[PET-OMAD-S (machine-learned potential)] anatase TiO2 (space group I41/amd) (remark: without LO-TO splitting): maximum zone-center phonon frequency (no LO-TO splitting) = 612 cm^-1; vs expt.: highest zone-centre phonon = 639 cm⁻¹ (anatase, powder, Raman)
[EAM (force field)] L12 PtAu3: lowest q = 0 optical phonon frequency ν_opt (minus sign if imaginary) = 78.45 cm^-1